hexagonal BaAu2 (P6/mmm, #191); DFT-PBE; cell volume per atom 29.1 Å3/atom; vs lab value: volume = 27.44 Å³/atom (diffraction)
rhombohedral Ta3V3IrAu (R3, #146); DFT (r2SCAN); cell volume per atom 15.7 Å3/atom
Ti2SeBr4 (Imm2); r²SCAN+U+rVV10; cell volume per atom 26.2 Å3/atom
monoclinic Ta5WTe4 (C2/m, #12), no spin; r²SCAN+rVV10; cell volume per atom 22.3 Å3/atom